Simulation summary

Calculations on PbZnS2 (lead zinc sulfide) (space group R-3m) with PBEsol yield a Hill-averaged shear modulus G_H of 32.12 GPa, a Hill-averaged Young's modulus of 85.39 GPa, a C11 of 112.1 GPa, a C12 of 65.05 GPa, a C13 of 65.06 GPa and a C33 of 138.6 GPa.
With PET-MAD-S 1.6+D3(BJ) (machine-learned potential), we obtain for ScGaAlN3 (scandium gallium aluminum nitride) (space group I4mm) a Hill-averaged shear modulus G_H of 167.4 GPa, a Hill-averaged Young's modulus of 404.7 GPa, a C11 of 486.0 GPa, a C12 of 52.65 GPa, a C13 of 154.6 GPa and a C33 of 390.4 GPa.
Calculations on B3Al2Sb5 (space group C2) with MACE-MPA-0 (machine-learned potential) yield a Hill-averaged shear modulus G_H of 30.65 GPa, a Hill-averaged Young's modulus of 81.36 GPa, a Poisson's ratio (Voigt–Reuss–Hill average) of 0.327, a Vickers hardness (empirical model) of 4.628 GPa, a v_L (polycrystal) of 4.813 km/s and a transverse acoustic velocity v_T in polycrystalline form of 2.439 km/s.
Calculations on AgH4AsO4 (space group P2/m) with MACE-MPA-0+D3(BJ) (machine-learned potential) yield a Hill-averaged shear modulus G_H of 14.93 GPa, a Hill-averaged Young's modulus of 40.19 GPa and a Poisson's ratio (Voigt–Reuss–Hill average) of 0.345.
Calculations on Be2Zn2STe3 (space group Cm) with PET-OMAD-S (machine-learned potential) yield a Hill-averaged shear modulus G_H of 32.70 GPa and a Hill-averaged Young's modulus of 82.75 GPa.
Calculations on Sn2GeSi (space group P-4m2) with PBE+D3 (remark: doubtful) yield a Hill-averaged shear modulus G_H of 29.60 GPa, a Hill-averaged Young's modulus of 74.66 GPa, a C11 of 96.64 GPa, a C12 of 20.61 GPa, a C13 of 38.57 GPa and a C33 of 80.69 GPa.
Calculations on Pb3CdTe4 (space group Imma) with GFN1-xTB (tight binding) yield a Hill-averaged shear modulus G_H of 34.98 GPa, a Hill-averaged Young's modulus of 91.32 GPa, a max. Γ phonon freq. (computed cell) of 147.1 cm^-1, a total-energy difference E − E(ordered P4/mmm) of -5.831 meV per atom, a Poisson's ratio (Voigt–Reuss–Hill average) of 0.305 and a v_L (polycrystal) of 3.800 km/s.
Calculations on Cd4Hg2SSe5 (space group P3m1) with PBE+D3 (remark: doubtful) yield a Hill-averaged shear modulus G_H of 10.89 GPa, a Hill-averaged Young's modulus of 30.39 GPa, a C11 of 63.69 GPa, a C12 of 45.14 GPa, a C13 of 35.87 GPa and a C33 of 76.22 GPa.
Calculations on TaNbSe5 (tantalum niobium selenide) (space group P2/m) with MACE-MPA-0 (machine-learned potential) yield a Hill-averaged shear modulus G_H of 5.82 GPa and a Hill-averaged Young's modulus of 12.81 GPa.
Calculations on cubic GeTiO3 (external pressure of 3 GPa) with MACE-MPA-0 (machine-learned potential) yield a Hill-averaged shear modulus G_H of 60.82 GPa, a Hill-averaged Young's modulus of 163.2 GPa, a C11 of 297.8 GPa, a C12 of 108.2 GPa and a C44 of 44.84 GPa.
With PET-OMat-S (machine-learned potential), we obtain for ScCrH2 (scandium chromium hydride) (space group Pmmm) a Hill-averaged shear modulus G_H of 25.93 GPa, a Hill-averaged Young's modulus of 70.19 GPa, a Poisson's ratio (Voigt–Reuss–Hill average) of 0.353, a v_L (polycrystal) of 5.301 km/s, a transverse acoustic velocity v_T in polycrystalline form of 2.524 km/s and a Debye temperature from elastic wave velocities of 391.1 K.
When MnFeNi (alloy, Fm-3m) is measured, the shear modulus is 76.1 GPa (293 K). With MACE-MPA-0 (machine-learned potential), we obtain for MnFeNi intermetallic (space group Imm2) a Hill-averaged shear modulus G_H of 82.75 GPa, a Hill-averaged Young's modulus of 203.5 GPa, a Poisson's ratio (Voigt–Reuss–Hill average) of 0.230, a v_L (polycrystal) of 5.324 km/s, a transverse acoustic velocity v_T in polycrystalline form of 3.154 km/s and a Debye temperature from elastic wave velocities of 463.8 K.
With LDA, we obtain for Ge2SSe (space group Pmc2_1) a Hill-averaged shear modulus G_H of 29.22 GPa, a Hill-averaged Young's modulus of 71.60 GPa and a Poisson's ratio (Voigt–Reuss–Hill average) of 0.225.
Calculations on Al3BN4 (space group P-43m) with r²SCAN+D4 yield a Hill-averaged shear modulus G_H of 159.0 GPa, a Hill-averaged Young's modulus of 389.3 GPa, a C11 of 368.8 GPa, a C12 of 168.8 GPa and a C44 of 216.9 GPa.
Calculations on In4Ga3As7 (indium gallium arsenide) (space group R3m) with SevenNet-l3i5+D3(BJ) (machine-learned potential) yield a Hill-averaged shear modulus G_H of 24.48 GPa, a Hill-averaged Young's modulus of 64.30 GPa, a C11 of 93.13 GPa, a C12 of 40.32 GPa, a C13 of 37.80 GPa and a C33 of 98.28 GPa.
Calculations on Mg3SSeTe (space group P3m1) with SevenNet-0 (machine-learned potential) yield a Hill-averaged shear modulus G_H of 17.75 GPa, a Hill-averaged Young's modulus of 46.84 GPa, a C11 of 73.62 GPa, a C12 of 32.26 GPa, a C13 of 26.14 GPa and a C33 of 73.31 GPa.